crystal, space group, measured, theory, cell volume per atom [A^3/atom]
α-GeTe, R3m, GeTe (Fm-3m): volume = 27.16 Å³/atom (diffraction), LDA, 26.5
monoclinic CdHgZn2Se2S2, Pm, -, PBEsol, 23.6
orthorhombic B4P2AsBi, Pmm2, -, PBEsol, 13.9
rhombohedral InGaPAs, R3m, -, PET-OMat-S+D3(BJ) (machine-learned potential), 24.3
monoclinic BaCa5, C2/m, -, SevenNet-l3i5 (machine-learned potential), 45.3
BaSrTi2O6, Fm-3m, -, SevenNet-l3i5+D3(BJ) (machine-learned potential), 12.5
rhombohedral B2AsSb, R3m, -, PET-MAD-S 1.6 (machine-learned potential), 15.9
rhombohedral Pb2CGe, R3m, -, PBEsol, 24.8
MgFeF4, Cmmm, -, SevenNet-l3i5 (machine-learned potential), 12.0
monoclinic SnSi5C6, Cm, -, PBE, 11.3
rhombohedral Sn3GeSi4C8, R3m, -, PBEsol, 12.6
triclinic HfGeSi4N8, P1, -, GFN1-xTB (tight binding), 11.3
monoclinic Zn7Hg2S3Te6, Cm, -, PET-OMat-S (machine-learned potential), 27.8
bcc Ta, -, volume = 18.01 Å³/atom (diffraction), EAM (force field), 18.0
rhombohedral Na2ClBr, R-3m, -, r2SCAN, 24.1
orthorhombic Ni2GeSi, Pmc21, -, PBEsol, 12.5